First-principles data

Task: estimate the EAM (force field) result for B2 CoFe in Pm-3m, cubic (at 1.5 GPa).
Answer: volume per atom 11.3 Å³/atom
As measured, CoFe (Pm-3m) at ambient pressure has a volume of 11.66 Å³/atom (diffraction).

Task: estimate the RPBE result for TiWIrCu in P4mm, tetragonal.
Answer: volume per atom 14.9 Å³/atom

Task: estimate the LDA result for SbGa2P2As in Imm2.
Answer: volume per atom 22.1 Å³/atom

Q: What does PBE give for KBiSn2O6 in Fm-3m?
A: The volume per atom is 13.7 Å³/atom.

Q: What does PBE give for In₄GaP₂Sb₃ in R3m, rhombohedral (+1.6% uniaxial strain along [0001])?
A: The volume per atom is 31.3 Å³/atom.

Q: What does PET-OMat-S (machine-learned potential) give for BaLa2HfO6 in P4/mmm?
A: The volume per atom is 18.0 Å³/atom.

Q: What does GFN1-xTB (tight binding) give for hcp palladium?
A: The volume per atom is 15.9 Å³/atom.
Experimentally, Pd (Fm-3m) has a volume of 14.75 Å³/atom (diffraction).

Q: What does PET-OMat-S+D3(BJ) (machine-learned potential) give for CsF (cesium fluoride) in P6₃/mmc, hexagonal?
A: The volume per atom is 33.1 Å³/atom.
Experimentally, CsF (Fm-3m) has a volume of 27.11 Å³/atom (diffraction).

Q: What does PBEsol give for Au5Cu3Sn8 in P-3m1?
A: The volume per atom is 20.8 Å³/atom.

Task: estimate the PBEsol result for SrMgO₂ in P4/mmm, tetragonal.
Answer: volume per atom 13.9 Å³/atom

Task: estimate the r²SCAN result for Hf₃ZrC₃O in Pmmm, orthorhombic.
Answer: volume per atom 12.4 Å³/atom

Q: What does PET-OMat-S+D3(BJ) (machine-learned potential) give for ZrCl₄ (zirconium tetrachloride) in P2/c, monoclinic (-2.4% biaxial strain in the (001) plane)?
A: The volume per atom is 26.8 Å³/atom.
Experimentally, unstrained ZrCl4 (P2/c) has a volume of 27.82 Å³/atom (diffraction).

Task: estimate the PET-MAD-S 1.6 (machine-learned potential) result for Ba3ZrTi2O9 in Pmm2 (at 8 GPa).
Answer: volume per atom 13.0 Å³/atom

Task: estimate the LDA result for 1T-hafnium diselenide in P-3m1, trigonal (-1.6% uniaxial strain along [11-20]).
Answer: volume per atom 23.0 Å³/atom

Q: What does PBEsol give for Ag₃In₄Sn in Pm, monoclinic?
A: The volume per atom is 22.2 Å³/atom.

Q: What does revPBE+D3(BJ) give for CuAu-ordered GaAlN₂ (-3% uniaxial strain along [001])?
A: The volume per atom is 10.7 Å³/atom.

Q: What does r²SCAN give for tetragonal strontium stannate (remark: doubtful)?
A: The volume per atom is 13.3 Å³/atom.
In the lab, SrSnO3 (Pnma) shows a volume of 13.07 Å³/atom (diffraction).

Task: estimate the PET-OMat-S (machine-learned potential) result for Au₂CuSn₃ in P-3m1, trigonal (+1.5% uniaxial strain along [0001]).
Answer: volume per atom 22.5 Å³/atom

Q: What does MACE-MPA-0+D3(BJ) (machine-learned potential) give for Ba₂SrTi₃O₉ in Amm2, orthorhombic (-2.4% biaxial strain in the (001) plane)?
A: The volume per atom is 12.3 Å³/atom.

Task: estimate the PBEsol result for β-LiPb in Pm-3m (-1.2% uniaxial strain along [110]).
Answer: volume per atom 21.4 Å³/atom
Measurements on unstrained LiPb (Pm-3m) find a volume of 21.84 Å³/atom (diffraction).

Task: estimate the PET-OMAD-S (machine-learned potential) result for Ti₃Ge₂Si in P6₃/mmc, hexagonal.
Answer: volume per atom 16.7 Å³/atom

Q: What does SevenNet-l3i5+D3(BJ) (machine-learned potential) give for WMoS₂Se₂ in P3m1, trigonal (+2.4% biaxial strain in the (0001) plane)?
A: The volume per atom is 19.5 Å³/atom.

Q: What does LDA give for TiWZn₆ in P4/mmm, tetragonal (+3% biaxial strain in the (001) plane)?
A: The volume per atom is 14.0 Å³/atom.

Q: What does PBEsol give for NaVO₂ in C2/m, monoclinic?
A: The volume per atom is 10.0 Å³/atom.